Simulation summary

GaInSe2 (space group I222, orthorhombic) was studied in r2SCAN meta-GGA (remark: doubtful: the gap is so narrow that the bands may be inverted), where its hole mass (harmonic mean over directions) equals 0.466 m_e.

Within GGA-PBEsol, AgRu3Si2 (space group P6/mmm) is found to have a formation energy of 0.16 eV/atom.

bismuth tantalate (BiTaO4) (space group Pmn21, orthorhombic) was studied in rSCAN, where its calculated band gap equals 2.66 eV. Experiment gives BiTaO4 (P-1) a band gap of 3.06 eV (powder, UV-vis diffuse reflectance).

Within HSE06@PBE, Cd3Mg5S8 (space group P-4, tetragonal) is found to have a calculated smallest direct gap of 3.479 eV.